First-principles data

hybrid DFT (HSE06) run on SrCaLa4In2N2 (space group I4/mmm) finished: calculated band gap = 0.00 eV
hybrid DFT (HSE06) run on ZnCd3S4 (space group P-43m) finished: calculated band gap = 2.33 eV
DFT (LDA) run on ZnBiI (space group Cmcm), -0.8% uniaxial deformation along [001] finished: calculated band gap = 0.00 eV
hybrid DFT (HSE06) run on TiAu4Ag (space group C2/m) finished: calculated band gap = 0.00 eV
HSE12s run on rhombohedral lanthanum gallium oxide, +3.6% (0001) biaxial strain finished: calculated band gap = 5.05 eV [lab value: unstrained LaGaO3 (Pnma): band gap 4.4 eV]
DFT-PBEsol run on ZnO (space group F-43m) finished: calculated band gap = 0.58 eV [lab value: band gap 3.27 eV (zinc blende)]
AM05 run on CaMg6Sc (space group P-6m2), same cell size and shape as CaMg6Y finished: calculated band gap = 0.00 eV
WC run on Ir4Sb4Se3S (space group R3) finished: calculated band gap = 1.22 eV
GW (G0W0 from HSE06) run on Mg2CdZnTe4 (space group Pmm2), +2.25% shear strain between [010] and [100] finished: calculated band gap = 2.85 eV
hybrid DFT (HSE06) run on CaInVF6 (space group P312), -0.75% uniaxial deformation along [0001] finished: calculated band gap = 3.44 eV
MN15 run on Te2Se (space group R3m), at 1 GPa finished: calculated band gap = 1.71 eV
WC run on Mg2Sn2Se3Te (space group Cm), on the lattice of Mg2Pb2Se3Te finished: calculated band gap = 0.53 eV
DD-RSH-CAM run on AlSb (space group F-43m), at 2 GPa finished: calculated band gap = 1.66 eV [lab value: AlSb (sphalerite, F-43m) at ambient pressure: band gap 1.6 eV (298 K)]
hybrid DFT (HSE06) run on SrAu2 (space group Fd-3m) finished: calculated band gap = 0.00 eV
GW (G0W0 from HSE06) run on NaMoAl2F6 (space group Fm-3m) finished: calculated band gap = 3.36 eV
hybrid DFT (HSE06) run on Ag2InF5 (space group Immm) finished: calculated band gap = 2.80 eV
vdW-DF run on Y2Pt6B (space group Fm-3m), same cell size and shape as Y2Ni6B finished: calculated band gap = 0.00 eV
hybrid DFT (HSE06) run on Co9Ni2Ir (space group P-62m) finished: calculated band gap = 0.00 eV
TPSS run on SrBrI (space group P4/nmm) finished: calculated band gap = 3.97 eV [lab value: SrBrI (Pnma): optical gap 5.7 eV (78 K)]
DFT-PBEsol run on CaZnSi2N4 (space group I-4) finished: calculated band gap = 2.73 eV
HISS run on HfNbNi (space group P4/nmm) finished: calculated band gap = 0.00 eV
hybrid DFT (HSE06) run on HfSnGe2O8 (space group Imm2) finished: calculated band gap = 3.48 eV
hybrid DFT (HSE06) run on Al2AsSb (space group P-4m2), +1.2% (001) biaxial strain finished: calculated band gap = 1.35 eV
HSEsol run on BeMg4S4Te (space group R3m) finished: calculated band gap = 1.84 eV
PBE0 run on MgZn5Se6 (space group P3m1) finished: calculated band gap = 3.22 eV
hybrid DFT (HSE06) run on ZnIn2Te2Se2 (space group C2) finished: calculated band gap = 1.49 eV
GLLB-SC run on Rb2CaCl2I2 (space group I4/mmm), +2% (001) biaxial strain finished: calculated band gap = 7.65 eV
hybrid DFT (HSE06) run on SnGeSeTe (space group R3m), +1.5% (0001) biaxial strain finished: calculated band gap = 0.73 eV
DD-r2SCANH run on CdBeSSe (space group Pmn21), +0.8% (001) biaxial strain finished: calculated band gap = 3.52 eV
hybrid DFT (HSE06) run on TaIr2Cu (space group I4/mmm), +0.8% (001) biaxial strain finished: calculated band gap = 0.00 eV
sX-LDA run on Cs2HgSe2 (space group I4/mmm) finished: calculated band gap = 2.17 eV [lab value: Cs2HgSe2 (Pbam): optical gap 3.0 eV (at an unstated temperature, by diffuse reflectance, on a powder)]
DFT (LDA) run on TaCoRh (space group C2/m), -1.5% (001) biaxial strain finished: calculated band gap = 0.00 eV